Simulation summary

trigonal MgZn<sub>2</sub>Te<sub>3</sub> (space group P3m1, trigonal) by GGA-PBEsol => lattice constant a 4.364 Å, lattice constant c 10.80 Å, density 5.013 g/cm³, mean distance to the nearest neighbour 2.653 Å
tetragonal Nb<sub>4</sub>Pd<sub>3</sub>P<sub>8</sub> (space group P-4m2, tetragonal) by GGA-PBE => lattice constant a 3.594 Å, lattice constant c 17.88 Å, density 6.750 g/cm³, mean distance to the nearest neighbour 2.513 Å, shortest distance from P to its first shell of neighbours 2.390 Å, longest distance from P to its first shell of neighbours 2.711 Å
orthorhombic CaPrV<sub>2</sub>O<sub>6</sub> (space group Pmn2<sub>1</sub>, orthorhombic) by PBE+U => lattice constant a 7.600 Å, lattice constant b 5.663 Å, lattice constant c 5.496 Å
Cs4PF (space group Pmn21) by GGA-PBEsol => lattice constant a 5.677 Å, lattice constant b 8.675 Å, lattice constant c 10.70 Å, density 3.664 g/cm³, mean distance to the nearest neighbour 3.013 Å, shortest distance from P to its first shell of neighbours 3.445 Å
Ti3Mn3InSb (space group Amm2), +1.6% biaxial strain in the (001) plane by GGA-PBEsol (remark: doubtful) => lattice constant a 4.519 Å, lattice constant b 6.260 Å, lattice constant c 8.889 Å, density 7.198 g/cm³, mean distance to the nearest neighbour 2.531 Å, shortest distance from Ti to its first shell of neighbours 2.419 Å
hexagonal CO<sub>2</sub> (carbon dioxide) (space group P6<sub>4</sub>22, hexagonal) by r²SCAN => lattice constant a 4.255 Å, lattice constant c 4.635 Å, density 3.017 g/cm³, mean distance to the nearest neighbour 1.387 Å, shortest distance from C to another atom 1.387 Å; vs experiment: CO2 (solid, Pa-3): density = 1.563 g/cm³ (dry ice)
cubic Sn<sub>3</sub>N<sub>4</sub> (tin nitride) (space group I-43d, cubic), at 20 GPa by GGA-PBEsol => lattice constant a 6.800 Å, density 8.708 g/cm³, mean distance to the nearest neighbour 2.075 Å; vs experiment: Sn3N4 (γ, spinel, Fd-3m) at ambient pressure: density = 7.42 g/cm³
Ge2SSe (space group Pmn21), -1.6% biaxial strain in the (010) plane by rev-vdW-DF2 => lattice constant a 3.728 Å, lattice constant b 10.88 Å, lattice constant c 4.283 Å, density 4.899 g/cm³, mean distance to the nearest neighbour 2.508 Å, shortest distance from S to its first shell of neighbours 2.448 Å
tetragonal Ta<sub>2</sub>O<sub>5</sub> (tantalum pentoxide) (space group I4/mmm, tetragonal), at 10 GPa by GGA-PBEsol => lattice constant a 5.195 Å, lattice constant c 9.080 Å, density 5.988 g/cm³, mean distance to the nearest neighbour 1.864 Å, shortest distance from O to its first shell of neighbours 1.831 Å, longest distance from O to its first shell of neighbours 1.889 Å; vs experiment: Ta2O5 (β (orthorhombic)) at ambient pressure: density = 8.18 g/cm³ (296 K)
rhombohedral Mg<sub>2</sub>GeSiO<sub>6</sub> (space group R3, rhombohedral) by GGA-PBE => lattice constant a 4.901 Å, lattice constant c 13.77 Å, density 4.266 g/cm³, mean distance to the nearest neighbour 1.867 Å, shortest distance from O to its first shell of neighbours 1.788 Å, longest distance from O to its first shell of neighbours 2.214 Å
orthorhombic PbSnO<sub>2</sub> (space group Pma2, orthorhombic), under biaxial strain of +2% in the (001) plane by rev-vdW-DF2 => lattice constant a 4.706 Å, lattice constant b 5.675 Å, lattice constant c 5.807 Å, density 7.665 g/cm³, mean distance to the nearest neighbour 2.165 Å, shortest distance from Sn to its first shell of neighbours 2.111 Å
WNb6 (space group Fmmm), +1.2% uniaxial strain along [100] by GGA-PBEsol => lattice constant a 3.284 Å, lattice constant b 4.507 Å, lattice constant c 32.54 Å, density 10.22 g/cm³, mean distance to the nearest neighbour 2.783 Å, shortest distance from W to its first shell of neighbours 2.775 Å
triclinic Ag<sub>2</sub>Ni<sub>5</sub>Ge<sub>4</sub>O<sub>14</sub> (space group P-1, triclinic) by PBE+U => lattice constant a 5.863 Å, lattice constant b 7.867 Å, lattice constant c 8.234 Å
tetragonal MnFe<sub>2</sub>Ni<sub>9</sub> (space group P4/mmm, tetragonal), under biaxial strain of +0.75% in the (001) plane by GGA-PBEsol => lattice constant a 3.522 Å, lattice constant c 10.40 Å, density 8.940 g/cm³, mean distance to the nearest neighbour 2.459 Å, shortest distance from Mn to its first shell of neighbours 2.491 Å, longest distance from Mn to its first shell of neighbours 2.496 Å
tetragonal EuSrAl<sub>2</sub>O<sub>5</sub> (space group P4/mmm, tetragonal) by PBE+U => lattice constant a 3.781 Å, lattice constant c 7.708 Å
tetragonal W<sub>3</sub>MoGeSi<sub>7</sub> (space group I4mm, tetragonal), under biaxial strain of +1.5% in the (110) plane by GGA-PBE => lattice constant a 4.602 Å, lattice constant c 16.06 Å, density 8.956 g/cm³, mean distance to the nearest neighbour 2.635 Å, shortest distance from Si to its first shell of neighbours 2.614 Å, longest distance from Si to its first shell of neighbours 2.755 Å
orthorhombic AlSi<sub>2</sub>O<sub>6</sub> (space group C222, orthorhombic) by GGA-PBEsol => lattice constant a 5.097 Å, lattice constant b 9.193 Å, lattice constant c 5.797 Å, density 2.190 g/cm³, mean distance to the nearest neighbour 1.626 Å, shortest distance from O to its first shell of neighbours 1.607 Å
rhombohedral Ti<sub>4</sub>CN<sub>3</sub> (space group R-3m, rhombohedral) by GGA-PBEsol => lattice constant a 2.990 Å, lattice constant c 29.31 Å, density 5.391 g/cm³, mean distance to the nearest neighbour 2.108 Å, shortest distance from Ti to its first shell of neighbours 2.104 Å, longest distance from Ti to its first shell of neighbours 2.134 Å
alpha-hafnium nitride bromide, at 8 GPa by PBE+D3(BJ) => lattice constant a 3.487 Å, lattice constant b 4.059 Å, lattice constant c 7.727 Å, density 8.271 g/cm³, mean distance to the nearest neighbour 2.283 Å, shortest distance from Hf to its first shell of neighbours 2.093 Å; vs experiment: HfNBr (Pmmn): a = 3.561, b = 4.117, c = 8.644 Å (diffraction, on the paper's own axes)
Hf2Zr4CN5 (space group P3m1) by GGA-PBEsol => lattice constant a 3.222 Å, lattice constant c 15.77 Å, density 9.418 g/cm³, mean distance to the nearest neighbour 2.263 Å
rhombohedral Fe<sub>3</sub>PbSn (space group R-3m, rhombohedral) by GGA-PBE => lattice constant a 5.376 Å, lattice constant c 20.51 Å, density 9.577 g/cm³, mean distance to the nearest neighbour 2.624 Å, shortest distance from Fe to its first shell of neighbours 2.528 Å, longest distance from Fe to its first shell of neighbours 2.864 Å
monoclinic In<sub>2</sub>GaAlO<sub>6</sub> (space group Cm, monoclinic), under biaxial strain of +1% in the (001) plane by r²SCAN => lattice constant a 12.26 Å, lattice constant b 3.155 Å, lattice constant c 6.364 Å, density 5.949 g/cm³, mean distance to the nearest neighbour 1.942 Å, shortest distance from In to its first shell of neighbours 2.000 Å
rhombohedral Mg<sub>3</sub>ZnO<sub>4</sub> (space group R-3m, rhombohedral), under biaxial strain of -1.5% in the (10-10) plane by GGA-PBEsol => lattice constant a 3.000 Å, lattice constant c 28.80 Å, density 4.542 g/cm³, mean distance to the nearest neighbour 2.083 Å, shortest distance from Zn to its first shell of neighbours 2.107 Å, longest distance from Zn to its first shell of neighbours 2.148 Å
tetragonal Ba<sub>2</sub>SrSn<sub>3</sub>O<sub>9</sub> (space group P4/mmm, tetragonal), under biaxial strain of +1.5% in the (001) plane by GGA-PBEsol => lattice constant a 4.166 Å, lattice constant c 12.21 Å, density 6.757 g/cm³, mean distance to the nearest neighbour 2.227 Å, shortest distance from Ba to its first shell of neighbours 2.929 Å, longest distance from Ba to its first shell of neighbours 2.946 Å